DFT results

Compound & Symmetry & System & Theory & Remark & Result & expt. \\
\hline
Te3As4 & R-3m, rhombohedral & point defect P_As (3-fold site), sublattice concentration 1/16 & r2SCAN+D3(BJ) & doubtful & mean density of states in a window of roughly ±0.4 eV centred on EF 0.228 states/eV per atom & - \\
NiAs-type PtSn & P63/mmc & Bi substituting for Sn, 1 in 16 & SCAN+rVV10 & - & mean density of states in a window of roughly ±0.4 eV centred on EF 0.367 states/eV per atom & - \\
RhRuSr2O6 & R-3, rhombohedral & - & PBEsol & - & mean density of states in a window of roughly ±0.4 eV centred on EF 0.450 states/eV per atom; spin polarization ratio near the Fermi energy -6.86 %; largest single-site spin moment (m_max) 1.356 μ_B & - \\
ikunolite (Bi4S3) & R-3m & Se substituting for S (6-fold site), 1 in 12 & r2SCAN+D3(BJ) & - & mean density of states in a window of roughly ±0.4 eV centred on EF 0.174 states/eV per atom & - \\
SnSi5C4Ge2 & Pmm2, orthorhombic & point defect V_Si[0] (site 5 of 5), 48-site supercell & r2SCAN & - & mean density of states in a window of roughly ±0.4 eV centred on EF 0.081 states/eV per atom & - \\
Sc3InHf2N6 & Pm & neutral Hf vacancy (site 2 of 2), 24-atom cell & HSE06 & - & mean density of states in a window of roughly ±0.4 eV centred on EF 0.000 states/eV per atom & - \\
La2Pt4Al3Si & P-4m2 & Au substituting for Pt (site 1 of 3), 1 in 16 & MN15-L & - & mean density of states in a window of roughly ±0.4 eV centred on EF 0.584 states/eV per atom & - \\
La2Pd4NiSb3 & P-4m2 & neutral La vacancy, 30-atom cell & HISS & - & mean density of states in a window of roughly ±0.4 eV centred on EF 0.454 states/eV per atom & - \\
Ga3RhSc2 & P63/mmc, hexagonal & point defect Cd_Ga, sublattice concentration 1/18 & SG4 & doubtful: the average over energy may be far from the value at the Fermi level itself, and can even change the other way & mean density of states in a window of roughly ±0.4 eV centred on EF 0.605 states/eV per atom & - \\
Cu2EuGe2 & Fmmm, orthorhombic & - & PBEsol & - & mean density of states in a window of roughly ±0.4 eV centred on EF 1.549 states/eV per atom; spin polarization ratio near the Fermi energy 79.80 %; largest single-site spin moment (m_max) 6.441 μ_B & Cu2EuGe2 (I4/mmm): ordered moment = 6.7 μB (polycrystal, for Eu, 5 K, neutron powder diffraction) \\
SnSi6C4Ge3 & Cm, monoclinic & point defect V_Si[0] (site 3 of 6), 42-site supercell & rSCAN & - & mean density of states in a window of roughly ±0.4 eV centred on EF 0.136 states/eV per atom & - \\
Ni2In-type CoMnGe & - & - & HSE12s & doubtful: the cells may be in different spin or electronic states, so their differences needn't come from the stated change & mean density of states in a window of roughly ±0.4 eV centred on EF 0.366 states/eV per atom; spin polarization ratio near the Fermi energy -30.00 %; largest single-site spin moment (m_max) 4.048 μ_B & ordered moment = 2.4 μB (hexagonal Ni2In-type, for Mn, NMR) \\
TaSi2 & P3212, trigonal & - & LDA & - & mean density of states in a window of roughly ±0.4 eV centred on EF 0.302 states/eV per atom & - \\
MnMgSi & P4/nmm, tetragonal & - & PBEsol & - & mean density of states in a window of roughly ±0.4 eV centred on EF 0.545 states/eV per atom; spin polarization ratio near the Fermi energy -10.40 %; largest single-site spin moment (m_max) 1.785 μ_B & - \\
Hf2Co4Si3Ge & Amm2, orthorhombic & - & optB88-vdW & - & mean density of states in a window of roughly ±0.4 eV centred on EF 0.590 states/eV per atom & - \\
PbSn3Zn2Rh8Fe2 & I4/mmm, tetragonal & - & r2SCAN & - & mean density of states in a window of roughly ±0.4 eV centred on EF 0.491 states/eV per atom; spin polarization ratio near the Fermi energy -44.21 %; highest zone-center phonon frequency of the computed cell 221.2 1/cm; largest single-site spin moment (m_max) 3.418 μ_B; E_mix (ref. FeRh4ZnPb2 and FeRh4ZnSn2, both P4/mmm) 3.523 meV per atom & - \\
ZrTa5Mo6 & C2/m & neutral Mo vacancy (14-fold site), 24-atom cell & r2SCAN+SOC & - & mean density of states in a window of roughly ±0.4 eV centred on EF 0.937 states/eV per atom & - \\
AlMnScS4 & Imma, orthorhombic & point defect Sc_Mn[0], 28-site supercell & PBEsol & doubtful: the moment doesn't fit the electron count, so bands are partly filled on this k-mesh & mean density of states in a window of roughly ±0.4 eV centred on EF 0.189 states/eV per atom; spin polarization ratio near the Fermi energy -1.47 %; total spin moment per cell 4.821 μ_B; largest single-site spin moment (m_max) 4.156 μ_B & - \\
MnGe2 & I4/mcm & Bi substituting for Ge, 1 in 16 & PBEsol & - & mean density of states in a window of roughly ±0.4 eV centred on EF 0.634 states/eV per atom; spin polarization ratio near the Fermi energy 1.45 %; total spin moment per cell 11.41 μ_B; largest single-site spin moment (m_max) 1.608 μ_B & - \\
Ni5AuSe8 & F-43m, cubic & point defect V_Ni[0] (4-fold site), 28-site supercell & HSE06 & - & mean density of states in a window of roughly ±0.4 eV centred on EF 0.416 states/eV per atom & - \\
Ni4MgP2 & P42/mnm, tetragonal & point defect Ni_Mg[0], 28-site supercell & r2SCAN & - & mean density of states in a window of roughly ±0.4 eV centred on EF 0.544 states/eV per atom & - \\
Ti2Sn2SSe7 & P1 & neutral Se vacancy (site 2 of 5), 36-atom cell & LDA & - & mean density of states in a window of roughly ±0.4 eV centred on EF 0.287 states/eV per atom & - \\
HoB12 & Fm-3m, cubic & - & OFR2 & - & mean density of states in a window of roughly ±0.4 eV centred on EF 0.311 states/eV per atom; spin polarization ratio near the Fermi energy -78.08 %; largest single-site spin moment (m_max) 3.730 μ_B & - \\
AuSb4Te7 & P-3m1, trigonal & - & LDA & - & mean density of states in a window of roughly ±0.4 eV centred on EF 0.361 states/eV per atom & - \\
Zn2Pd2La & Fmmm, orthorhombic & - & r2SCAN & - & mean density of states in a window of roughly ±0.4 eV centred on EF 0.467 states/eV per atom & - \\
IrRuMoW & Pmmm, orthorhombic & point defect In_Ru, sublattice concentration 1/8 & HSE06 & - & mean density of states in a window of roughly ±0.4 eV centred on EF 0.449 states/eV per atom & - \\
Mn4Co4SiGe3 & Pm & - & r2SCAN & doubtful: the average over energy may be far from the value at the Fermi level itself, and can even change the other way & mean density of states in a window of roughly ±0.4 eV centred on EF 0.304 states/eV per atom & - \\
GaCaSrSi & Amm2, orthorhombic & point defect Sc_Ca, sublattice concentration 1/7 & PBEsol & doubtful: it relaxed to a cell whose proportions differ from the given one's by over 8% & mean density of states in a window of roughly ±0.4 eV centred on EF 0.448 states/eV per atom & - \\
Cu3P & P63cm, hexagonal & point defect V_Cu[0] (site 3 of 4), 24-site supercell & HSE06 & - & mean density of states in a window of roughly ±0.4 eV centred on EF 0.130 states/eV per atom & - \\
NiZr4Si4 & C2/m, monoclinic & point defect V_Zr[0] (next to 3 Ni, 6 Si and 5 Zr), 27-site supercell & r2SCAN & doubtful: the average over energy may be far from the value at the Fermi level itself, and can even change the other way & mean density of states in a window of roughly ±0.4 eV centred on EF 0.452 states/eV per atom & - \\
AlMoSr4O8 & Cmmm, orthorhombic & point defect Mo_i[0], 28-site supercell & WC & - & mean density of states in a window of roughly ±0.4 eV centred on EF 0.256 states/eV per atom; spin polarization ratio near the Fermi energy 68.86 %; total spin moment per cell 8 μ_B & - \\
GaPt3La2Si4 & C222, orthorhombic & point defect Lu_La, sublattice concentration 1/6 & HSE06 & - & mean density of states in a window of roughly ±0.4 eV centred on EF 0.256 states/eV per atom & - \\